First-principles data

formula; space group; system; theory; remark; result; expt.
ZrN₂O₆F₂; No. 164; -; r2SCAN+D3(BJ); doubtful; reciprocal of the direction-averaged inverse hole effective mass 2.528 m_0; -
GaIn₃AlN₅; No. 160; under uniaxial strain of -1.5% in the [11-20] direction; DFT (r2SCAN); -; "E(ε) − E(0) 1.865 meV/atom; tension-positive uniaxial stress -2.938 GPa"; -
V₃Rh₂Pt; No. 123; -; hybrid DFT (HSE06); without LO-TO splitting; highest phonon wavenumber at q = 0 (without LO–TO splitting) 293 1/cm; -
potassium acid fluoride; No. 194; -; DFT-PBEsol; -; enthalpy of formation -2.32 eV/atom; KHF2 (I4/mcm): formation enthalpy -2.404 eV/atom (298.15 K, evaluated thermochemical table)
FeMn₃Pd₃; No. 1; -; DFT (r2SCAN); -; net magnetization 0.00 μB per atom; -
MnPd₂Co; No. 139; -; SevenNet-l3i5 (machine-learned potential); without LO-TO splitting; highest phonon wavenumber at q = 0 (without LO–TO splitting) 194 1/cm; -
Co₃PdTe₈; No. 12; under uniaxial strain of +0.8% in the [010] direction; DFT (r2SCAN); -; "first-shell Co bond distance (max.) 2.576 angstrom; mean transverse strain ε_trans -0.291 %"; -
Sr2PbB3P3O15; C2; +2% uniaxial strain along [100]; r2SCAN+rVV10; -; computed direct band gap 5.747 eV; -
Ni₃AuSn₂Sb; No. 8; under biaxial strain of +2% in the (001) plane; DFT (r2SCAN); -; atomic volume 17.7 Å^3/atom; -
Sc₂MnCuSi₄; No. 38; -; DFT (r2SCAN); -; "lattice parameter along the a axis 6.175 angstrom; lattice parameter b 3.924 angstrom; lattice parameter c 9.512 angstrom; volumetric mass density 4.622 g/cc; mean distance to the closest neighbouring atom 2.467 angstrom; minimum distance from Si to its nearest neighbors 2.353 angstrom"; -
ZnRhTe; No. 216; -; LDA+SOC; -; Fermi-surface average of vF 5.883 10⁵ m/s; -
LiZrPtGa; No. 216; -; DFT-PBEsol; -; atomic volume 15.4 Å^3/atom; -
LiSeAsS; Cm; +0.5% biaxial strain in the (100) plane; hybrid DFT (HSE06); -; "lattice parameter along the a axis 5.410 angstrom; lattice parameter b 5.333 angstrom; lattice parameter c 5.706 angstrom; volumetric mass density 3.900 g/cc; mean distance to the closest neighbouring atom 2.365 angstrom; minimum distance from S to its nearest neighbors 2.177 angstrom"; -
Cs2MgBr2Cl2; I4/mmm; -; PET-MAD-S 1.6 (machine-learned potential); -; enthalpy of formation -2.18 eV/atom; -
C₁₀H₂₄P₂O₄; No. 12; under uniaxial strain of -1% in the [001] direction; RS-DDH; -; computed direct band gap 7.116 eV; -
CsK₂Ag₃C₆; No. 12; -; DFT (r2SCAN); -; computed direct band gap 2.840 eV; -
indium(II) telluride-I; -; -; DFT (r2SCAN); -; computed band gap 0.19 eV; band gap 0.4 eV (tetragonal TlSe-type, 77 K, scanning tunnelling spectroscopy)
rock-salt yttrium(III) nitride; -; under uniaxial strain of +1% in the [001] direction; DFT-PBEsol; -; "E(ε) − E(0) 1.341 meV/atom; tension-positive uniaxial stress 2.991 GPa"; -
NbPt₃; No. 59; -; DFT-PBEsol; -; DOS near EF (about ±0.2 eV) 0.602 states/eV per atom; -
tellurium(VI) oxide; No. 114; 2 GPa; r2SCAN+D3(BJ); -; "volumetric mass density 6.228 g/cc; mean distance to the closest neighbouring atom 1.866 angstrom; Te-site bond length averaged over the 4 nearest neighbours 1.886 angstrom"; TeO3 (amorphous) at ambient pressure: density 5075 kg/m³
scheelite-type lutetium vanadate; No. 88; under uniaxial strain of +0.8% in the [100] direction; DFT-PBEsol; -; "E(ε) − E(0) 0.311 meV/atom; tension-positive uniaxial stress 1.279 GPa"; -
Ga₂SeSTe; No. 9; +4.5% [010]/[001] shear strain; LAK; doubtful; reciprocal of the direction-averaged inverse hole effective mass 0.610 m_0; -
HfCoGe; No. 62; under biaxial strain of -2.4% in the (001) plane; DFT (r2SCAN); -; "lattice parameter along the a axis 6.290 angstrom; lattice parameter b 3.793 angstrom; lattice parameter c 7.294 angstrom; volumetric mass density 11.83 g/cc; mean distance to the closest neighbouring atom 2.471 angstrom; minimum distance from Co to its nearest neighbors 2.353 angstrom"; -
TiPdGe; No. 62; -; DFT (r2SCAN); -; atomic volume 15.5 Å^3/atom; TiPdGe (P-62m): volume 15.52 Å³/atom (293 K, diffraction)